LiCo(SO4)(OH) (P21/c): theory against experiment

Volume
- calculated, r2SCAN+U: 9.98 Å³/atom
- lab: 9.96 Å³/atom (diffraction)